Stillinger-Weber (force field) predicts that CdZn3SeTe3 (space group Amm2) has a shear modulus (Hill average) of 26.07 GPa, a Young's modulus (Hill average) of 68.81 GPa, a Poisson's ratio (Hill average) of 0.320, a longitudinal speed of sound in a polycrystal of 4.161 km/s, a transverse speed of sound in a polycrystal of 2.142 km/s and an elastic Debye temperature of 234.8 K. vdW-DF3-opt1 gives Hg2Cu3S5 (space group R3m) a volume of 19.9 Å³ per atom. r²SCAN predicts that Sc7InO12 (space group Pm) has a density of 4.896 g/cm³, a mean distance to the nearest neighbour of 2.100 Å, a lattice constant a of 5.607 Å, a lattice constant b of 3.061 Å, a lattice constant c of 12.28 Å and a β of the conventional cell of 90.14 °. r²SCAN predicts that cesium lithium sulfate (space group F-43m) has a mean electron effective mass of 0.60 electron masses. GGA-PBEsol predicts that Ca3ZnAl3Cd2 (space group P-62m) has a formation energy of -0.29 eV per atom. PET-OMAD-S (machine-learned potential) predicts that BaTeSe2 (space group P4mm) has a formation energy of -1.05 eV per atom. GGA-PBEsol gives La4Ti3O12 (space group R-3) ((11-20) biaxial strain, ε = +1.2%) a calculated band gap of 2.99 eV. In experiments on unstrained La4Ti3O12 (R-3), the band gap is 3.95 eV (powder, diffuse reflectance onset). GGA-PBEsol predicts that WMoGe2Si2 (space group Amm2) has a density of states within about 0.2 eV of the Fermi level of 0.138 states/eV per atom, a shear modulus (Hill average) of 171.3 GPa, a Young's modulus (Hill average) of 402.2 GPa, a Drude plasma energy (mean over directions) of 2.432 eV, a resistivity times mean free path, ρλ (mean over directions) of 51.37 10⁻¹⁶ Ω m² and a Poisson's ratio (Hill average) of 0.174. PET-OMat-S (machine-learned potential) predicts that Co4Ti3Ni (space group Im-3m) has a bulk modulus of 168 GPa. r²SCAN predicts that SrLaAg2Ga2 (space group P-3m1) (+2.4% uniaxial strain along [11-20]) (remark: doubtful: the k-mesh, or the interpolation on it, may be too coarse) has a lattice constant a of 4.698 Å, a lattice constant c of 7.842 Å, a longest distance from Sr to its first shell of neighbours of 3.921 Å and a mean transverse strain of -1.393 %. r²SCAN gives Ga4In2As5Sb (space group P3m1) (remark: doubtful; metallic, and in good metals electrons carry most of the heat; the lattice part leaves out scattering by electrons, so may be too high) a mean lattice thermal conductivity at 300 K of 9.069 W/(m K), a lattice thermal conductivity across the c axis at 300 K of 11.36 W/(m K), a lattice thermal conductivity along the c axis at 300 K of 4.482 W/(m K) and a mean lattice thermal conductivity at 300 K with a single isotope of each element of 9.195 W/(m K). optPBE-vdW predicts that Cd3SnSe4 (space group I-42m) has a hole mass (harmonic mean over directions) of 0.801 m_e.